DFT results

Q: What does r2SCAN meta-GGA give for B20 ruthenium monosilicide (biaxially strained by +0.75% in the (001) plane) (remark: without LO-TO splitting)?
A: The maximum zone-center phonon frequency (no LO-TO splitting) is 443 cm-1.

Q: What does DFT (PBEsol) give for RbCuTiN2 (space group P-4m2) (remark: without LO-TO splitting)?
A: The maximum zone-center phonon frequency (no LO-TO splitting) is 537 cm-1.

Q: What does PET-OMat-S (machine-learned potential) give for Au3Sb (space group Pmmn) (remark: doubtful: it relaxed to a cell whose proportions differ from the given one's by over 8%; without LO-TO splitting)?
A: The maximum zone-center phonon frequency (no LO-TO splitting) is 127 cm-1.

Task: estimate the DFT (PBEsol) result for TiSi (space group Cmmm) (-1% uniaxial strain along [001]) (remark: without LO-TO splitting).
Answer: maximum zone-center phonon frequency (no LO-TO splitting) 372 cm-1

Task: estimate the revPBE result for HfSiO4 (hafnium silicate) (space group Cmmm, #65) (remark: without LO-TO splitting).
Answer: maximum zone-center phonon frequency (no LO-TO splitting) 823 cm-1
As measured, HfSiO4 (I41/amd) has a highest zone-centre phonon of 1022 cm⁻¹ (powder, Raman spectroscopy).

Task: estimate the SevenNet-0+D3(BJ) (machine-learned potential) result for Rb2PbGeO4 (space group C2) (remark: without LO-TO splitting).
Answer: maximum zone-center phonon frequency (no LO-TO splitting) 648 cm-1

Q: What does SevenNet-l3i5 (machine-learned potential) give for the Li-Dy-Fe-Cd compound LiDy4FeCd2 (space group R-3m, #166) (remark: without LO-TO splitting)?
A: The maximum zone-center phonon frequency (no LO-TO splitting) is 265 cm-1.

Q: What does PET-OMat-S (machine-learned potential) give for Bi (space group P4/nmm) (at 3 GPa) (remark: without LO-TO splitting)?
A: The maximum zone-center phonon frequency (no LO-TO splitting) is 69 cm-1.
When Bi (phase not stated) at ambient pressure is measured, the highest zone-centre phonon is 97 cm⁻¹ (single crystal, A1g mode, Raman spectroscopy).

Q: What does DFT (PBEsol) give for AlN (space group Fm-3m) (remark: without LO-TO splitting)?
A: The maximum zone-center phonon frequency (no LO-TO splitting) is 467 cm-1.
As measured, AlN (F-43m) has a highest zone-centre phonon of 646 cm⁻¹ (film, infrared spectroscopic ellipsometry).

Q: What does PET-OMat-S (machine-learned potential) give for cubic barium zirconate (space group Pm-3m, #221) (6 GPa) (remark: without LO-TO splitting)?
A: The maximum zone-center phonon frequency (no LO-TO splitting) is 513 cm-1.
When BaZrO3 (cubic perovskite, Pm-3m) at ambient pressure is measured, the highest zone-centre phonon is 516 cm⁻¹ (single crystal, infrared reflectivity with Kramers-Kronig analysis).

Task: estimate the DFT (PBE) result for HfSnO4 (space group P-4m2) (on the lattice of HfTiO4) (remark: without LO-TO splitting).
Answer: maximum zone-center phonon frequency (no LO-TO splitting) 730 cm-1

Q: What does DFT (PBEsol) give for Ti2CN (space group R-3m) (remark: without LO-TO splitting)?
A: The maximum zone-center phonon frequency (no LO-TO splitting) is 713 cm-1.